DFT results

Task: estimate the DFT-LDA result for tetragonal Ni4MnCu3 (space group I4/mmm).
Answer: net moment 0.56 μB/atom

Task: estimate the r²SCAN result for Ba2InSbTe5 (space group Cmc21).
Answer: calculated smallest direct gap 1.167 eV

Q: What does PBE+U give for Cs3Mn2NiF9 (space group R-3m)?
A: The largest spin moment on one atom is 4.660 μB.

Q: What does GFN1-xTB (tight binding) give for tetragonal NbSi4C5 (space group I-4m2) ([001] axis strained uniaxially by +1%)?
A: The density of states within about 0.2 eV of the Fermi level is 0.443 states/eV per atom, the energy relative to the unstrained cell is 0.624 meV/atom and the uniaxial stress, positive in tension is 1.997 GPa.

Task: estimate the r²SCAN result for tetragonal iron trigallide (space group P42/mnm).
Answer: volume 15.5 Å³/atom
Experiment gives it a volume of 16.12 Å³/atom (diffraction).

Task: estimate the r²SCAN result for tetragonal La2YAlO6 (space group P4/mmm).
Answer: volume 13.4 Å³/atom

Q: What does GGA-PBEsol give for orthorhombic TaSbO5 (space group Amm2)?
A: The density is 6.612 g/cm³ and the mean distance to the nearest neighbour is 1.927 Å.

Q: What does GGA-PBEsol give for cubic Mo6CoAg (space group Pm-3)?
A: The net moment is 0.15 μB/atom.

Q: What does r²SCAN give for rhombohedral RuAu4 (space group R-3m)?
A: The density of states within about 0.2 eV of the Fermi level is 0.491 states/eV per atom, the spin polarisation near the Fermi level is -22.95 % and the largest spin moment on one atom is 1.465 μB.

Task: estimate the DFT-LDA result for trigonal In2GaAlN4 (space group P3m1).
Answer: mean electron mass 0.10 m_e

Q: What does GGA-PBE give for tetragonal CuNb2MoCo8 (space group P-4m2)?
A: The volume is 12.4 Å³/atom.

Q: What does MACE-MPA-0 (machine-learned potential) give for tetragonal HoOs2Ge2 (space group I4/mmm)?
A: The elastic constant C44 is 49.19 GPa, the Poisson's ratio (Hill average) is 0.331, the longitudinal speed of sound in a polycrystal is 4.226 km/s, the transverse speed of sound in a polycrystal is 2.122 km/s and the elastic Debye temperature is 270.2 K.